First-principles data

When MgCdSeTe in P3m1 is calculated with DFT (PBEsol), the modulus of rigidity (Hill average) is 12.86 GPa, the isotropic Young's modulus in the Voigt–Reuss–Hill (VRH) scheme is 35.12 GPa, the elastic stiffness coefficient c11 is 61.11 GPa, the elastic stiffness coefficient c12 is 35.96 GPa and the elastic stiffness coefficient c13 is 31.55 GPa.
We ran PET-OMat-S (machine-learned potential) on Fe5Pd4Pt in P4/mmm and found that its modulus of rigidity (Hill average) is 77.61 GPa, its isotropic Young's modulus in the Voigt–Reuss–Hill (VRH) scheme is 198.3 GPa, its elastic stiffness coefficient c11 is 277.9 GPa, its elastic stiffness coefficient c12 is 34.93 GPa, its elastic stiffness coefficient c13 is 119.0 GPa and its elastic stiffness coefficient c33 is 243.2 GPa.
We ran SevenNet-l3i5 (machine-learned potential) on Cu in Fm-3m and found that its modulus of rigidity (Hill average) is 40.25 GPa, its isotropic Young's modulus in the Voigt–Reuss–Hill (VRH) scheme is 111.2 GPa, its elastic stiffness coefficient c11 is 182.6 GPa, its elastic stiffness coefficient c12 is 141.8 GPa, its elastic stiffness coefficient c44 is 63.26 GPa and its Voigt-Reuss-Hill Poisson ratio ν_VRH is 0.381. Measurements on it find a shear modulus of 45 GPa (approximate), a Young's modulus of 117 GPa (hard temper), a C11 of 168.4 GPa (single crystal, 300 K), a C12 of 121.4 GPa (cubic, single crystal, 298 K), a C44 of 75.4 GPa (cubic, single crystal, 298 K) and a Poisson's ratio of 0.36 (298 K).
When CuZnO2 in R3m is calculated with MACE-MPA-0 (machine-learned potential), the modulus of rigidity (Hill average) is 23.05 GPa, the isotropic Young's modulus in the Voigt–Reuss–Hill (VRH) scheme is 64.96 GPa, the elastic stiffness coefficient c11 is 171.2 GPa, the elastic stiffness coefficient c12 is 106.5 GPa, the elastic stiffness coefficient c13 is 84.22 GPa and the elastic stiffness coefficient c33 is 182.0 GPa.
When Nb2WIrO8 in Cmm2 is calculated with PET-OMat-S (machine-learned potential), the modulus of rigidity (Hill average) is 82.09 GPa and the isotropic Young's modulus in the Voigt–Reuss–Hill (VRH) scheme is 218.8 GPa.
When Zr2N2O in I4/mmm is calculated with DFT (PBEsol), the modulus of rigidity (Hill average) is 38.80 GPa, the isotropic Young's modulus in the Voigt–Reuss–Hill (VRH) scheme is 107.5 GPa, the largest normal-mode wavenumber at the simulation cell's Brillouin-zone center is 815.4 1/cm, the Voigt-Reuss-Hill Poisson ratio ν_VRH is 0.386, the aggregate compressional wave velocity VP is 6.968 km/s and the transverse elastic wave velocity in the polycrystal is 3.007 km/s.
When TiPdSn in F-43m (lattice parameters set to HfPdSn values) is calculated with DFT (PBEsol), the modulus of rigidity (Hill average) is 45.43 GPa, the isotropic Young's modulus in the Voigt–Reuss–Hill (VRH) scheme is 117.4 GPa, the elastic stiffness coefficient c11 is 139.8 GPa, the elastic stiffness coefficient c12 is 71.02 GPa and the elastic stiffness coefficient c44 is 54.74 GPa.
We ran DFT (PBEsol) on Hf2SnSiO8 in I-4m2 and found that its modulus of rigidity (Hill average) is 68.29 GPa, its isotropic Young's modulus in the Voigt–Reuss–Hill (VRH) scheme is 184.7 GPa, its elastic stiffness coefficient c11 is 329.4 GPa, its elastic stiffness coefficient c13 is 143.1 GPa and its elastic stiffness coefficient c33 is 439.6 GPa.
When TiSn3S8 in R-3m is calculated with MACE-MPA-0 (machine-learned potential), the modulus of rigidity (Hill average) is 26.59 GPa, the isotropic Young's modulus in the Voigt–Reuss–Hill (VRH) scheme is 67.38 GPa, the elastic stiffness coefficient c11 is 91.12 GPa, the elastic stiffness coefficient c12 is 30.46 GPa, the elastic stiffness coefficient c13 is 25.70 GPa and the elastic stiffness coefficient c33 is 88.04 GPa.
We ran MACE-MPA-0 (machine-learned potential) on Pb2Mg3As2O2 in I4/mmm and found that its modulus of rigidity (Hill average) is 31.06 GPa, its isotropic Young's modulus in the Voigt–Reuss–Hill (VRH) scheme is 79.40 GPa, its elastic stiffness coefficient c11 is 110.2 GPa, its elastic stiffness coefficient c12 is 62.61 GPa, its elastic stiffness coefficient c13 is 36.21 GPa and its elastic stiffness coefficient c33 is 71.32 GPa.
When RbMg2BO3F2 in R32 is calculated with SevenNet-l3i5 (machine-learned potential), the modulus of rigidity (Hill average) is 16.34 GPa, the isotropic Young's modulus in the Voigt–Reuss–Hill (VRH) scheme is 40.60 GPa, the elastic stiffness coefficient c11 is 92.59 GPa, the elastic stiffness coefficient c12 is 36.10 GPa, the elastic stiffness coefficient c13 is 9.15 GPa and the elastic stiffness coefficient c33 is 19.28 GPa.
We ran DFT (PBEsol) on ZrSiTe in P4/nmm and found that its modulus of rigidity (Hill average) is 55.40 GPa, its isotropic Young's modulus in the Voigt–Reuss–Hill (VRH) scheme is 133.1 GPa, its elastic stiffness coefficient c11 is 200.7 GPa, its elastic stiffness coefficient c12 is 54.09 GPa, its elastic stiffness coefficient c13 is 58.30 GPa and its elastic stiffness coefficient c33 is 59.22 GPa.
When CsGeFI2 in Pm is calculated with PET-MAD-S 1.6 (machine-learned potential), the modulus of rigidity (Hill average) is 2.89 GPa and the isotropic Young's modulus in the Voigt–Reuss–Hill (VRH) scheme is 7.66 GPa.
When Si-I is calculated with GFN1-xTB (tight binding), the modulus of rigidity (Hill average) is 46.81 GPa, the isotropic Young's modulus in the Voigt–Reuss–Hill (VRH) scheme is 118.4 GPa, the elastic stiffness coefficient c11 is 129.1 GPa, the elastic stiffness coefficient c12 is 61.46 GPa, the elastic stiffness coefficient c44 is 58.20 GPa and the Voigt-Reuss-Hill Poisson ratio ν_VRH is 0.265. As measured, it has a shear modulus of 65 GPa (single crystal, approximate), a Young's modulus of 165 GPa (bulk), a C11 of 165.7 GPa (cubic, single crystal), a C12 of 64 GPa (single crystal, 300 K), a C44 of 80 GPa (cubic) and a Poisson's ratio of 0.27 (298 K).
When Mg4PCl5 in P-62m is calculated with PET-OMAD-S (machine-learned potential), the modulus of rigidity (Hill average) is 11.30 GPa, the isotropic Young's modulus in the Voigt–Reuss–Hill (VRH) scheme is 30.67 GPa, the elastic stiffness coefficient c11 is 46.40 GPa, the elastic stiffness coefficient c12 is 39.61 GPa, the elastic stiffness coefficient c13 is 14.26 GPa and the elastic stiffness coefficient c33 is 95.47 GPa.
We ran GFN1-xTB (tight binding) on 4H-Ge in P63/mmc and found that its modulus of rigidity (Hill average) is 30.66 GPa, its isotropic Young's modulus in the Voigt–Reuss–Hill (VRH) scheme is 80.23 GPa, its elastic stiffness coefficient c11 is 113.0 GPa, its elastic stiffness coefficient c12 is 54.12 GPa, its elastic stiffness coefficient c13 is 42.58 GPa and its elastic stiffness coefficient c33 is 122.8 GPa. When Ge (Fd-3m) is measured, the shear modulus is 54.8 GPa and the Young's modulus is 141 GPa (single crystal).
When Zn2SSe in P3m1 is calculated with Stillinger-Weber (force field), the modulus of rigidity (Hill average) is 34.32 GPa, the isotropic Young's modulus in the Voigt–Reuss–Hill (VRH) scheme is 90.60 GPa, the elastic stiffness coefficient c11 is 122.5 GPa, the elastic stiffness coefficient c12 is 61.47 GPa, the elastic stiffness coefficient c13 is 59.72 GPa and the elastic stiffness coefficient c33 is 150.3 GPa.
We ran EAM (force field) on Pd in Fm-3m and found that its modulus of rigidity (Hill average) is 49.39 GPa, its isotropic Young's modulus in the Voigt–Reuss–Hill (VRH) scheme is 136.6 GPa, its elastic stiffness coefficient c11 is 232.8 GPa, its elastic stiffness coefficient c12 is 175.7 GPa, its elastic stiffness coefficient c44 is 71.31 GPa and its Voigt-Reuss-Hill Poisson ratio ν_VRH is 0.383. When it is measured, the shear modulus is 43 GPa (polycrystal), the Young's modulus is 123 GPa (polycrystal, 293 K), the C11 is 227 GPa (single crystal), the C12 is 176 GPa (fcc, 298 K), the C44 is 71.7 GPa (fcc, 298 K) and the Poisson's ratio is 0.39 (fcc).
When MoGeSi in I4mm is calculated with SevenNet-0 (machine-learned potential), the modulus of rigidity (Hill average) is 54.05 GPa, the isotropic Young's modulus in the Voigt–Reuss–Hill (VRH) scheme is 148.1 GPa, the elastic stiffness coefficient c11 is 240.9 GPa, the elastic stiffness coefficient c12 is 151.1 GPa, the elastic stiffness coefficient c13 is 149.3 GPa and the elastic stiffness coefficient c33 is 358.1 GPa.
We ran PET-OMat-S (machine-learned potential) on PbSi3C4 in P3m1 and found that its modulus of rigidity (Hill average) is 122.7 GPa, its isotropic Young's modulus in the Voigt–Reuss–Hill (VRH) scheme is 294.5 GPa, its elastic stiffness coefficient c11 is 338.3 GPa, its elastic stiffness coefficient c12 is 77.76 GPa, its elastic stiffness coefficient c13 is 59.24 GPa and its elastic stiffness coefficient c33 is 404.8 GPa.
When AlSc4N5 in I4/m is calculated with PET-OMat-S (machine-learned potential), the modulus of rigidity (Hill average) is 146.5 GPa, the isotropic Young's modulus in the Voigt–Reuss–Hill (VRH) scheme is 353.5 GPa, the elastic stiffness coefficient c11 is 382.9 GPa, the elastic stiffness coefficient c12 is 112.3 GPa, the elastic stiffness coefficient c13 is 112.5 GPa and the elastic stiffness coefficient c33 is 364.6 GPa.
We ran MACE-MPA-0 (machine-learned potential) on Al4HfNbC5 in R3m and found that its modulus of rigidity (Hill average) is 109.3 GPa, its isotropic Young's modulus in the Voigt–Reuss–Hill (VRH) scheme is 278.8 GPa, its elastic stiffness coefficient c11 is 390.9 GPa, its elastic stiffness coefficient c12 is 172.1 GPa, its elastic stiffness coefficient c13 is 111.0 GPa and its elastic stiffness coefficient c33 is 316.8 GPa.
When SiC in R-3m is calculated with DFT (PBE), the modulus of rigidity (Hill average) is 160.7 GPa, the isotropic Young's modulus in the Voigt–Reuss–Hill (VRH) scheme is 376.4 GPa, the elastic stiffness coefficient c11 is 456.6 GPa, the elastic stiffness coefficient c12 is 73.39 GPa and the elastic stiffness coefficient c13 is 43.75 GPa. In the lab, SiC (α, P63mc) shows a shear modulus of 191 GPa (polycrystal, dynamic resonance) and a Young's modulus of 440 GPa (particles).
We ran MACE-MPA-0+D3(BJ) (machine-learned potential) on MgCd2ZnTe4 in Cm and found that its modulus of rigidity (Hill average) is 12.50 GPa, its isotropic Young's modulus in the Voigt–Reuss–Hill (VRH) scheme is 34.13 GPa, its Voigt-Reuss-Hill Poisson ratio ν_VRH is 0.365, its aggregate compressional wave velocity VP is 3.366 km/s, its transverse elastic wave velocity in the polycrystal is 1.550 km/s and its Debye characteristic temperature from elastic data is 162.2 K.
When Ta3Nb2C5 in C2/m is calculated with SevenNet-0 (machine-learned potential), the modulus of rigidity (Hill average) is 132.4 GPa, the isotropic Young's modulus in the Voigt–Reuss–Hill (VRH) scheme is 347.1 GPa, the Voigt-Reuss-Hill Poisson ratio ν_VRH is 0.311, the aggregate compressional wave velocity VP is 6.462 km/s, the transverse elastic wave velocity in the polycrystal is 3.384 km/s and the Debye characteristic temperature from elastic data is 501.8 K.
When CaSrSn2O6 in Fm-3m is calculated with DFT (PBE), the modulus of rigidity (Hill average) is 87.21 GPa, the isotropic Young's modulus in the Voigt–Reuss–Hill (VRH) scheme is 218.6 GPa, the elastic stiffness coefficient c11 is 287.7 GPa, the elastic stiffness coefficient c12 is 77.45 GPa and the elastic stiffness coefficient c44 is 76.96 GPa.
When Cd3HgZnS5 in Cm is calculated with Stillinger-Weber (force field), the modulus of rigidity (Hill average) is 33.31 GPa, the isotropic Young's modulus in the Voigt–Reuss–Hill (VRH) scheme is 85.27 GPa, the Voigt-Reuss-Hill Poisson ratio ν_VRH is 0.280, the aggregate compressional wave velocity VP is 4.524 km/s, the transverse elastic wave velocity in the polycrystal is 2.501 km/s and the Debye characteristic temperature from elastic data is 288.4 K.
We ran PET-OMat-S (machine-learned potential) on NaMnO2 in C2/m (lattice parameters set to NaNiO2 values) and found that its modulus of rigidity (Hill average) is 79.61 GPa, its isotropic Young's modulus in the Voigt–Reuss–Hill (VRH) scheme is 201.4 GPa, its Voigt-Reuss-Hill Poisson ratio ν_VRH is 0.265, its aggregate compressional wave velocity VP is 7.473 km/s, its transverse elastic wave velocity in the polycrystal is 4.224 km/s and its Debye characteristic temperature from elastic data is 644.4 K.
We ran PBE+D3(BJ) on Cd2ZnS2Se in P3m1 and found that its modulus of rigidity (Hill average) is 17.04 GPa, its isotropic Young's modulus in the Voigt–Reuss–Hill (VRH) scheme is 46.49 GPa, its elastic stiffness coefficient c11 is 82.86 GPa, its elastic stiffness coefficient c12 is 42.51 GPa and its elastic stiffness coefficient c13 is 41.03 GPa.
We ran PET-MAD-S 1.6 (machine-learned potential) on Nb4CS3 in P3m1 and found that its modulus of rigidity (Hill average) is 89.92 GPa, its isotropic Young's modulus in the Voigt–Reuss–Hill (VRH) scheme is 231.2 GPa, its elastic stiffness coefficient c11 is 267.9 GPa, its elastic stiffness coefficient c12 is 110.2 GPa, its elastic stiffness coefficient c13 is 141.9 GPa and its elastic stiffness coefficient c33 is 304.9 GPa.
We ran PET-OMat-S (machine-learned potential) on PtIr3Ge4 in Pm and found that its modulus of rigidity (Hill average) is 68.61 GPa and its isotropic Young's modulus in the Voigt–Reuss–Hill (VRH) scheme is 180.6 GPa.
When TiMoAl6 in Cmmm is calculated with PET-MAD-S 1.6 (machine-learned potential), the modulus of rigidity (Hill average) is 98.25 GPa, the isotropic Young's modulus in the Voigt–Reuss–Hill (VRH) scheme is 228.2 GPa, the Voigt-Reuss-Hill Poisson ratio ν_VRH is 0.161, the aggregate compressional wave velocity VP is 7.620 km/s, the transverse elastic wave velocity in the polycrystal is 4.843 km/s and the Debye characteristic temperature from elastic data is 640.8 K.